Simulation summary

Within LDA, CdGa2O4 [Fd-3m] (on the lattice of CdIn2O4) (remark: doubtful) is found to have a hole mass (harmonic mean over directions) of 1.753 m_e.
Within PET-MAD-S 1.6 (machine-learned potential), ZnTe [#186] is found to have a volume of 28.5 Å³ per atom. When ZnTe (F-43m) is measured, the volume is 28.22 Å³/atom (diffraction).
Within PBE, HfSi7C8 [R3m] is found to have an energy of formation of -0.18 eV per atom.
Within PBE, ordered Ga₀.₇₅Al₀.₂₅P₀.₇₅Sb₀.₂₅ [#38] is found to have a lowest optical phonon at the zone centre (negative if imaginary) of 56.66 cm⁻¹.
ordered Ga₀.₆Al₀.₄P₀.₄As₀.₆ [#44] was studied in PET-MAD-S 1.6 (machine-learned potential), where its volume equals 21.8 Å³ per atom.
Within PBEsol, VNa₃O₄ [#121] (+1.6% biaxial strain parallel to (001)) is found to have a static permittivity of 5.6.
t-ZrO₂ was studied in PBEsol (remark: doubtful), where its hole mass (harmonic mean over directions) equals 1.537 m_e.
PdCu5Sn2 [Pm] (-0.5% uniaxial strain along [100]) was studied in PBEsol, where its calculated band gap equals 0.00 eV.